In the lab, KInSe2 (C2/c) shows an optical gap of 2.71 eV (at an unstated temperature, from a Tauc plot of absorption, on a film). PBEsol predicts that KInSe2 (potassium indium selenide) in I4/mcm (same cell size and shape as TlInSe2) has a calculated band gap of 1.73 eV.

PBEsol gives HfSnC2 (hafnium tin carbide) in P-4m2 (remark: without LO-TO splitting) a maximum zone-center phonon frequency (no LO-TO splitting) of 669 cm-1.

Experimentally, GaAl2N3 (alloy, P63mc) has a band gap of 4.87 eV (film, optical transmittance and reflectance). GW (G0W0 from PBE) predicts that GaAl2N3 (gallium aluminum nitride) in P-3m1 has a calculated band gap of 4.26 eV.

PBEsol gives hexagonal close-packed Lu (under an applied pressure of 4 GPa) a DOS within ~0.2 eV of EF of 1.549 states/eV per atom, a Drude plasma energy ħω_p averaged over directions of 4.753 eV, an intraband plasma frequency ωp (E ∥ ab) of 4.041 eV, an unscreened plasma frequency along c of 5.926 eV, a ⟨ρλ⟩ (orientational average) of 8.762 10⁻¹⁶ Ω m² and a basal-plane ρλ of 12.36 10⁻¹⁶ Ω m².